SbScSe₂Te (R3m) was studied in HSE06, where its calculated band gap equals 0.75 eV.

O₇Sc₃Ta (C222₁) was studied in r2SCAN, where its calculated band gap equals 3.89 eV.

Bi₂SSb₂SeTe₄ (Cm) was studied in HSE06, where its calculated band gap equals 0.80 eV.

FeSTe (010) (P2₁/c) (8.9-Å-thick slab) was studied in LDA (remark: doubtful), where its calculated band gap equals 0.00 eV.

Within r2SCAN, the (111) face of vacancy-ordered double perovskite rubidium hexachloropalladate(IV) (11.4-Å-thick slab) is found to have a calculated band gap of 1.61 eV.

TaWS2Se2 (P-6m2) was studied in r2SCAN+SOC, where its calculated band gap equals 0.00 eV.

AsS₂Sb₂ (110) (C2/m) (11.0-Å-thick slab) was studied in revPBE+D3(BJ), where its calculated band gap equals 0.32 eV.

MgO₂Sn (010) (P2₁/m) (5.3-Å-thick slab) was studied in r2SCAN, where its calculated band gap equals 1.72 eV.

Within HSE06@PBE, Cd₄LaNaP₄ (100) (P2/m) (7.0-Å-thick slab) is found to have a calculated band gap of 1.69 eV.

HfPtSi (110) (Pnma) (6.7-Å-thick slab) was studied in PBE, where its calculated band gap equals 0.00 eV.

Within PBEsol, the (100) surface of LaSi2NbO8 (I-4m2) (3.4 Å film) is found to have a calculated band gap of 1.38 eV.

Within LDA, a (0001)-oriented slab of trisilicon tetranitride (about 7 Å thick, with antimony in place of the outermost nitrogen) is found to have a calculated band gap of 1.47 eV.

Within HSE06@PBE, the (11-20) surface of ferroelectric LiNbO3 (R3c) (10.4 Å film) is found to have a calculated band gap of 5.05 eV. Measurements on bulk LiNbO3 (R3c) find a band gap of 4.0 eV (approximate value).

Within r2SCAN+SOC, YLuSe2F2 (R-3m) is found to have a calculated band gap of 2.07 eV.

Within PBEsol, AlCInTe (112̄0) (R3m) (5.3-Å-thick slab) is found to have a calculated band gap of 0.00 eV.

AgLaSb₂ (P4/nmm) was studied in PBEsol, where its calculated band gap equals 0.00 eV. In the lab, AgLaSb2 (P4/nmm) shows a band gap of 0 eV (a metal, no gap).